With PBEsol, we obtain for tetragonal strontium hafnium oxide Sr4Hf3O10 [I4/mmm, no. 139] (at 5 GPa) a volume of 14 Å³/atom.
Calculations on cubic krypton (Kr) [Fm-3m, no. 225] (at 1 GPa) with r2SCAN+D3(BJ) yield a volume of 39 Å³/atom.
With MACE-MPA-0 (machine-learned potential), we obtain for tetragonal intermetallic VWFe [P4/nmm, no. 129] a volume of 14 Å³/atom.
With SevenNet-l3i5 (machine-learned potential), we obtain for tetragonal P1 Sc5 Se4 [I4/m, no. 87] (at 2 GPa) a volume of 20 Å³/atom.
With PBEsol, we obtain for tetragonal aluminum telluride (Al2Te3) [I41md, no. 109] a volume of 35 Å³/atom.
As measured, unstrained NbSe2 (P-6m2) has a volume of 21.56 Å³/atom (diffraction). With optB88-vdW, we obtain for 1T-NbSe2 [P-3m1] (+2.4% uniaxial strain along [11-20]) a volume of 23 Å³/atom.
Calculations on tetragonal In3 Li1 Sb2 Te2 [P-4m2, no. 115] with PBEsol yield a volume of 33 Å³/atom.
Calculations on rhombohedral ordered Hg0.4Cd0.6S0.8Te0.2 [R3m, no. 160] (+2.25% biaxial strain in the (10-10) plane) with SOGGA yield a volume of 27 Å³/atom.